{"formula": "MoW2S3Se3", "case": "2D sheet", "xc": "GGA-PBEsol", "lattice constant a [Å]": 3.209, "lattice constant b [Å]": 16.64, "height between the outermost atoms [Å]": 3.422}
{"formula": "trigonal AlGaBAs3", "sg": "P3m1", "case": "Zn substitutional on Ga, 1 in 9", "xc": "r2SCAN meta-GGA", "lattice constant a [Å]": 3.794, "lattice constant c [Å]": 9.500, "mean distance from the doped site to its 4 nearest neighbours [Å]": 2.384, "change in volume per atom [%]": -0.326}
{"formula": "rhombohedral InScN2", "sg": "R-3m", "xc": "GGA-PBE", "lattice constant a [Å]": 3.269, "lattice constant c [Å]": 31.76}
{"formula": "orthorhombic WTaCN", "sg": "Pmm2", "case": "O substitutional on N, under -2% of biaxial strain in the (001) plane (on the ordered crystal's own axes), 12.5% O", "xc": "GGA-PBEsol", "lattice constant a [Å]": 2.791, "lattice constant b [Å]": 2.862, "lattice constant c [Å]": 5.106, "mean distance from the doped site to its 6 nearest neighbours [Å]": 2.203, "change in volume per atom [%]": -0.008}
{"formula": "rhombohedral ZnSiCS", "sg": "R3m", "xc": "GGA-PBE", "lattice constant a [Å]": 3.500, "lattice constant c [Å]": 18.79}
{"formula": "monoclinic SnSi5C6", "sg": "Cm", "case": "Sb substitutional on Si (site 1 of 5), 1 in 10", "xc": "r2SCAN meta-GGA", "lattice constant a [Å]": 16.63, "lattice constant b [Å]": 3.193, "lattice constant c [Å]": 5.564, "mean distance from the doped site to its 4 nearest neighbours [Å]": 2.082, "change in volume per atom [%]": 3.672}
{"formula": "tetragonal CuYAs2", "sg": "P4/nmm", "case": "Si substitutional on As (4-fold site), 1 in 16", "xc": "GGA-PBE", "lattice constant a [Å]": 3.929, "lattice constant c [Å]": 9.797, "mean distance from the doped site to its 4 nearest neighbours [Å]": 2.403, "change in volume per atom [%]": -0.261}
{"formula": "trigonal Hf4S2Se3Te3", "sg": "P3m1", "xc": "r2SCAN+D3(BJ)", "lattice constant a [Å]": 3.792, "lattice constant c [Å]": 25.45}
{"formula": "cubic MnKF3", "case": "Al substitutional on Mn, 1 in 8", "xc": "GGA-PBEsol", "lattice constant a [Å]": 4.171, "mean distance from the doped site to its 6 nearest neighbours [Å]": 1.845, "change in volume per atom [%]": -0.820}
{"formula": "cubic ZnCd3Te4", "sg": "P-43m", "xc": "GGA-PBE", "lattice constant a [Å]": 6.516, "density [g/cm³]": 5.480, "mean distance to the nearest neighbour [Å]": 2.764, "mean distance from Te to its 4 nearest neighbours [Å]": 2.823}
{"formula": "orthorhombic C", "sg": "Fmmm", "case": "substitutional P, 1 in 48", "xc": "rVV10", "lattice constant a [Å]": 2.486, "lattice constant b [Å]": 4.306, "mean distance from the doped site to its 3 nearest neighbours [Å]": 1.716}
{"formula": "tetragonal ReWO6", "sg": "P4/mbm", "xc": "GGA-PBEsol", "lattice constant a [Å]": 5.336, "lattice constant c [Å]": 7.576}
{"formula": "trigonal Sb3TeSe2", "sg": "P-3m1", "xc": "PBE+D3(BJ)", "lattice constant a [Å]": 4.166, "lattice constant c [Å]": 22.42}
{"formula": "Mo", "sg": "Im-3m", "case": "In substituting for Mo, 1 in 32", "xc": "r2SCAN meta-GGA", "lattice constant a [Å]": 3.163, "mean distance from the doped site to its 8 nearest neighbours [Å]": 2.818, "change in volume per atom [%]": 0.785}
{"formula": "trigonal Ge5Si", "sg": "P3m1", "xc": "GGA-PBE", "lattice constant a [Å]": 4.040, "lattice constant c [Å]": 9.883, "density [g/cm³]": 4.651, "mean distance to the nearest neighbour [Å]": 2.460, "shortest distance between two atoms other than H [Å]": 2.430}
{"formula": "tetragonal TaSiAs", "sg": "P4/nmm", "case": "under +1% of biaxial strain in the (001) plane", "xc": "GGA-PBEsol", "lattice constant a [Å]": 3.516, "lattice constant c [Å]": 7.810, "measured": "unstrained TaSiAs (P4/nmm): a = 3.499, c = 7.857 Å (diffraction)"}
{"formula": "tetragonal Mn2ZnS4", "sg": "I41/amd", "case": "In substitutional on Zn, 1 in 4", "xc": "GGA-PBEsol", "lattice constant a [Å]": 6.862, "lattice constant c [Å]": 9.694, "mean distance from the doped site to its 4 nearest neighbours [Å]": 2.436, "change in volume per atom [%]": 2.120}
{"formula": "rhombohedral Bi", "sg": "R-3m", "xc": "GGA-PBE", "lattice constant a [Å]": 4.579, "lattice constant c [Å]": 12.13, "density [g/cm³]": 9.450, "mean distance to the nearest neighbour [Å]": 3.105, "shortest distance between two atoms [Å]": 3.105, "measured": "a = 4.55, c = 11.86 Å (trigonal), density = 9.8 g/cm³ (A7, 293 K)"}
{"formula": "monoclinic Ag4SeTe", "sg": "Pc", "xc": "GGA-PBEsol", "lattice constant a [Å]": 7.699, "lattice constant b [Å]": 4.343, "lattice constant c [Å]": 8.840}
{"formula": "rh-In2O3", "xc": "GGA-PBEsol", "lattice constant a [Å]": 5.517, "lattice constant c [Å]": 14.54, "density [g/cm³]": 7.219, "mean distance to the nearest neighbour [Å]": 2.132, "mean distance from In to its 6 nearest neighbours [Å]": 2.196, "measured": "a = 5.49, c = 14.52 Å (corundum type), density = 7.311 g/cm³ (hexagonal)"}
{"formula": "trigonal Ti2Se3Te", "sg": "P3m1", "xc": "rev-vdW-DF2", "lattice constant a [Å]": 3.538, "lattice constant c [Å]": 12.86}
{"formula": "monoclinic Cs4Sb3P3", "sg": "Cm", "xc": "GGA-PBE", "lattice constant a [Å]": 9.950, "lattice constant b [Å]": 10.97, "lattice constant c [Å]": 9.653, "density [g/cm³]": 3.593, "mean distance to the nearest neighbour [Å]": 2.945, "β of the conventional cell [°]": 119.8}
{"formula": "monoclinic In2Cu2S3Se", "sg": "C2", "case": "Hg substitutional on In, 12.5% Hg", "xc": "GGA-PBEsol", "lattice constant a [Å]": 12.49, "lattice constant b [Å]": 5.545, "lattice constant c [Å]": 5.532, "mean distance from the doped site to its 4 nearest neighbours [Å]": 2.559, "change in volume per atom [%]": -0.146}
{"formula": "orthorhombic Si5C", "sg": "Imm2", "case": "B substitutional on C, 20% B", "xc": "GGA-PBEsol", "lattice constant a [Å]": 3.494, "lattice constant b [Å]": 10.86, "lattice constant c [Å]": 5.169, "mean distance from the doped site to its 4 nearest neighbours [Å]": 2.024, "change in volume per atom [%]": 0.813}
{"formula": "rhombohedral Si", "sg": "R-3m", "case": "under -2% of biaxial strain in the (111) plane", "xc": "GGA-PBEsol", "lattice constant a [Å]": 3.766, "lattice constant c [Å]": 9.506}
{"formula": "D023 Al3Zr", "case": "Zn substitutional on Al (site 2 of 3), 16.7% Zn", "xc": "r2SCAN meta-GGA", "lattice constant a [Å]": 4.007, "lattice constant c [Å]": 17.04, "mean distance from the doped site to its 12 nearest neighbours [Å]": 2.902, "change in volume per atom [%]": -0.606}
{"formula": "alpha′-Ag3In", "sg": "Pm-3m", "xc": "GGA-PBE", "lattice constant a [Å]": 4.236, "density [g/cm³]": 9.576, "mean distance to the nearest neighbour [Å]": 2.995, "shortest distance between two atoms [Å]": 2.995, "measured": "a = 4.144 Å (diffraction)"}
{"formula": "tetragonal HgCdBr4", "sg": "P-4m2", "case": "under +2% of biaxial strain in the (001) plane", "xc": "PBE+D3(BJ)", "lattice constant a [Å]": 4.257, "lattice constant c [Å]": 11.05}
{"formula": "trigonal MoSTe", "sg": "P3m1", "case": "N substitutional on S (site 4 of 4), 8.33% N", "xc": "rVV10", "lattice constant a [Å]": 3.388, "lattice constant c [Å]": 26.53, "mean distance from the doped site to its 3 nearest neighbours [Å]": 2.060, "change in volume per atom [%]": -1.173}
{"formula": "rhombohedral Sb2SSeTe", "sg": "R3m", "xc": "PBE+D3(BJ)", "lattice constant a [Å]": 4.065, "lattice constant c [Å]": 28.25, "density [g/cm³]": 5.942, "mean distance to the nearest neighbour [Å]": 2.827, "mean spacing of the layers [Å]": 9.415}
{"formula": "trigonal TiSiC2", "sg": "P3m1", "xc": "GGA-PBEsol", "lattice constant a [Å]": 3.187, "lattice constant c [Å]": 15.85}
{"formula": "tetragonal GaMnGe", "sg": "P4/nmm", "xc": "GGA-PBE", "lattice constant a [Å]": 3.943, "lattice constant c [Å]": 5.873, "density [g/cm³]": 7.176, "mean distance to the nearest neighbour [Å]": 2.530, "shortest distance between two atoms [Å]": 2.519, "measured": "a = 3.966, c = 5.885 Å"}